DFT results

TlBi2 (P6/mmm), (11-20) surface, 14.4 Å film
functional: PBE
mean NN distance: 3.281 Å
slab thickness d between the centres of the outermost atoms: 11.41 Å
shortest nearest-neighbor distance: 3.170 Å

C14 Laves phase CaLi2 (P63/mmc)
functional: PET-MAD-S 1.6 (machine-learned potential)
volume: 28.5 Å³/atom
expt.: volume 28.97 Å³/atom (diffraction)

Fe7Co intermetallic (Im-3m), neutral point defect Fe_Co, supercell size: 32 atoms
functional: PBEsol
density of states N(E) averaged over approximately EF ± 0.4 eV: 0.805 states/eV per atom
near-EF spin polarization: 13.40 %
net μ_spin per cell: 74 Bohr magnetons
maximum spin magnetic moment on a single atom: 2.445 Bohr magnetons

InN, (11-20) film, about 7 Å thick, with Ga for the outermost In
functional: PBE
ionization energy: 5.65 eV

(0001) hcp Ru surface, slab thickness = 6.4 Å
functional: RPBE
surface energy σ: 2.33 J/m^2

NaNbO3 (sodium niobium oxide) (R3c)
functional: GLLB-SC
calculated VBM–CBM gap: 5.11 eV
expt.: NaNbO3 (Pbcm): band gap 3.4 eV (approximate typical value)

D022 TaAl3, point defect Ti_Ta, 1 out of 9
functional: PBEsol
ΔE_sub: -0.43 eV

(0 1 0) In2GaAs2Sb surface (Imm2), slab thickness = 12.9 Å
functional: WC
remark: doubtful: it includes the strain energy of another functional's geometry
surface energy σ: 0.56 J/m^2

WMoN2 (tungsten molybdenum nitride) (P3m1), neutral point defect Mo_W (site 1 of 2), (0001)-oriented, in-plane biaxial strain of -2%, supercell size 32 atoms
functional: PBE
density of states N(E) averaged over approximately EF ± 0.4 eV: 0.388 states/eV per atom

AlCu2GaO4 (aluminum copper gallium oxide) (P-3m1), neutral point defect V_Ga, supercell size: 32 atoms
functional: HSE03
calculated largest energy gap near the Fermi level: 1.680 eV
calculated HOMO-LUMO energy gap ΔEHL: 0.000 eV
net μ_spin per cell: 3 Bohr magnetons
maximum spin magnetic moment on a single atom: 0.250 Bohr magnetons
expt.: undoped CuAl0.5Ga0.5O2 (alloy, R-3m): band gap 2.84 eV (optical absorption)

(0 0 1) GeSiO4 surface (C2), slab thickness = 6.3 Å
functional: r2SCAN
surface energy σ: 1.39 J/m^2

Nb2O5 (niobium oxide) (Pmmn), (0 1 0) slab, slab thickness = 19.3 Å
functional: PBE0@PBE
calculated VBM–CBM gap: 3.89 eV
expt.: Nb2O5 (phase not stated): band gap 3.4 eV (n-type)

HfZrTa2O8 (hafnium zirconium tantalum oxide) (I-4)
functional: PBE
remark: doubtful
density of states N(E) averaged over approximately EF ± 0.4 eV: 0.608 states/eV per atom

(1 0 0) RbGeCl3 surface (P21/m), slab thickness = 10.9 Å
functional: SCAN
ionization energy: 6.17 eV

Ta2NbC3 (tantalum niobium carbide) (I4/mmm), (1 1 0) slab, slab thickness = 8.9 Å
functional: PBE
work function: 3.51 eV

MoReS4 (molybdenum rhenium sulfide) (Pm)
functional: PBE+D3(BJ)
volume: 17.0 Å³/atom

L10 NiCu
functional: PBEsol
lattice parameter a: 2.470 Å
unit-cell edge length c: 3.557 Å
volumetric mass density: 9.354 g/cm3
mean NN distance: 2.470 Å
shortest nearest-neighbor distance: 2.470 Å

SnPb3Se4 (tin lead selenide) (Pm-3m), point defect Cl_Se (next to 6 Pb), 12.5% Cl substitution
functional: LDA
calculated HOMO-LUMO energy gap ΔEHL: 0.000 eV

InAlN2 (indium aluminum nitride) (Pmn21), (1 0 0) slab, slab thickness = 6.6 Å
functional: PBEsol
ionization energy: 5.58 eV

WMoTe4 (tungsten molybdenum telluride) (Pmma), free-standing 2D crystal, 1-layer
functional: optB88-vdW
me*: 0.47 m_e

PtS2 (platinum sulfide) (P-3m1)
functional: PET-OMAD-S+D3(BJ) (machine-learned potential)
volume: 16.1 Å³/atom
expt.: volume 18.26 Å³/atom (diffraction)

Au2O3 (gold oxide) (Fdd2), neutral point defect H_i, Au-rich limit, 30-atom supercell
functional: AM05
remark: doubtful: it includes the strain energy of another functional's geometry
E_form: -0.51 eV

Ge5C (P-1), neutral point defect V_Ge (site 4 of 5), supercell size: 24 atoms
functional: PBE+rVV10L
density of states N(E) averaged over approximately EF ± 0.4 eV: 0.259 states/eV per atom

KScNb2O6 (potassium scandium niobium oxide) (P4/mmm)
functional: r2SCAN
volume: 12.6 Å³/atom

GeSi11 (Pmm2), neutral H interstitial, 24-atom cell
functional: LDA
remark: doubtful
net μ_spin per cell: 0.304 Bohr magnetons
maximum spin magnetic moment on a single atom: 0.007 Bohr magnetons

(0 1 0) Cs2O6BrCl surface (Cm), slab thickness = 9.6 Å
functional: MACE-MPA-0 (machine-learned potential)
surface energy σ: 0.18 J/m^2

SrNbO3 (C2/m), F substituting for O (4-fold site), 1 in 18
functional: PBEsol
remark: doubtful: it includes the strain energy of another functional's geometry
ΔE_sub: 1.01 eV

CoWP (cobalt tungsten phosphide) (Pnma), point defect Zn_Co, 1 out of 8
functional: MACE-MPA-0 (machine-learned potential)
ΔE_sub: 2.24 eV

TiNbMo2 intermetallic (Imm2), (0 1 0) slab, slab thickness = 6.6 Å
functional: WC
remark: doubtful: it includes the strain energy of another functional's geometry
surface energy σ: 2.72 J/m^2

In2GeMoS8 (I-4m2)
functional: PBEsol
volume: 37.3 Å³/atom

LiGaSe2 (R3m), (11-20) surface, 10.1 Å film
functional: MS2
ionization energy: 5.86 eV

Mg4TeSe3 (P-43m), point defect Sb_Se, 1 out of 12
functional: PBEsol
lattice parameter a: 6.093 Å
⟨d⟩ from the doped site to its 4 NNs: 2.792 Å
change in average atomic volume: 1.588 %